Simulation summary

PET-OMat-S (machine-learned potential) gives Sr3ZnFe2O6 (P4/mmm) (remark: without LO-TO splitting) a highest zone-center phonon frequency of 474 cm-1. PET-MAD-S 1.6 (machine-learned potential) predicts that Nb3N2 (R-3m, no. 166) (remark: without LO-TO splitting) has a highest zone-center phonon frequency of 484 cm-1. PET-OMat-S (machine-learned potential) predicts that FePt9 (P-6m2) (remark: without LO-TO splitting) has a highest zone-center phonon frequency of 270 cm-1. rigid-ion Morse (force field) gives scandium oxide (R-3c, no. 167) (ε_[1-100] = -3%, uniaxial) (remark: without LO-TO splitting) a highest zone-center phonon frequency of 772 cm-1. Experimentally, unstrained Sc2O3 (Ia-3) has a highest zone-centre phonon of 669 cm⁻¹ (powder, Raman). r2SCAN gives ZnHgSTe (Pmm2, no. 25) (strained +4.5% in shear between [100] and [001]) (remark: without LO-TO splitting) a highest zone-center phonon frequency of 241 cm-1. PBEsol gives HgZnSSe (Pmm2, no. 25) (remark: without LO-TO splitting) a highest zone-center phonon frequency of 270 cm-1. EAM (force field) predicts that PtAgCu2 (R3m, no. 160) (remark: without LO-TO splitting) has a highest zone-center phonon frequency of 240 cm-1. PBE predicts that α-LiFeO2-type lithium indium oxide (remark: without LO-TO splitting) has a highest zone-center phonon frequency of 532 cm-1. MACE-MPA-0 (machine-learned potential) gives VNb2CN2 (P-6m2, no. 187) (remark: without LO-TO splitting) a highest zone-center phonon frequency of 549 cm-1. SevenNet-0 (machine-learned potential) predicts that LaInBi (I41md, no. 109) (remark: doubtful: it relaxed to a cell whose proportions differ from the given one's by over 8%; without LO-TO splitting) has a highest zone-center phonon frequency of 95 cm-1. GFN1-xTB (tight binding) predicts that SnSi5 (Imm2, no. 44) (at p = 0.5 GPa) (remark: without LO-TO splitting) has a highest zone-center phonon frequency of 484 cm-1. rev-vdW-DF2 predicts that hexagonal boron nitride (ε_[0001] = -2.4%, uniaxial) (remark: without LO-TO splitting) has a highest zone-center phonon frequency of 1347 cm-1. In experiments on unstrained BN (hexagonal, P63/mmc), the highest zone-centre phonon is 1370 cm⁻¹ (Lorentz oscillator parameters from literature infrared data).